compound & symmetry & case & functional & average volume per atom [Å³ per atom] & experimental value \\
\hline
ordered Sn$_{0.25}$Si$_{0.75}$C & P3m1, trigonal & - & DFT (LDA) & 11.3 & - \\
LiAlTi$_{2}$O$_{6}$ & Pmm2, orthorhombic & - & SevenNet-l3i5 (machine-learned potential) & 13.3 & - \\
diamond cubic Si & Fd$\bar{3}$m, cubic & - & DFT-PBE & 20.5 & volume 20.02 Å³/atom (diffraction) \\
CsTiBr$_{3}$ & P6$_{3}$/mmc, hexagonal & +2% biaxial strain in the (0001) plane & DFT-PBEsol & 30.9 & unstrained CsTiBr3 (P63/mmc): volume 32.27 Å³/atom (diffraction) \\
Ga$_{3}$NPAs & P3m1, trigonal & - & PET-OMAD-S (machine-learned potential) & 17.8 & - \\
CdHgSTe & P3m1, trigonal & -1.5% biaxial strain in the (0001) plane & DFT-PBEsol & 29.2 & - \\
Mg$_{2}$CdZnSe$_{4}$ & C2/m, monoclinic & - & DFT-PBE & 21.7 & - \\
KCuInS$_{3}$ & Imm2, orthorhombic & - & PET-MAD-S 1.6 (machine-learned potential) & 21.5 & - \\
ordered Si$_{0.5}$Ge$_{0.5}$ & P6$_{3}$/mmc, hexagonal & - & r2SCAN+rVV10 & 17.8 & - \\
Si$_{5}$P$_{6}$O$_{25}$ & R$\bar{3}$, rhombohedral & +1.2% biaxial strain in the (0001) plane & PET-OMat-S (machine-learned potential) & 12.6 & - \\
InAl$_{2}$GaAs$_{3}$Sb & Cm, monoclinic & Cm order with 54% unlike pairs & DFT-r2SCAN & 25.7 & - \\
ordered Cd$_{0.75}$Zn$_{0.25}$ & Pm$\bar{3}$m, cubic & - & LAK & 22.2 & - \\
LiCdAuSn & F$\bar{4}$3m, cubic & - & DFT (LDA) & 18.2 & - \\
wurtzite AlN & P63mc & at 3 GPa & DFT-PBE & 10.5 & AlN (P63mc) at ambient pressure: volume 10.43 Å³/atom (diffraction) \\
TiMoCo$_{2}$Si$_{2}$ & Pmc2$_{1}$, orthorhombic & - & DFT-PBEsol & 12.4 & - \\
HfSi2 & I4/mmm & - & PET-OMAD-S (machine-learned potential) & 15.8 & HfSi2 (Cmcm): volume 16.23 Å³/atom (diffraction) \\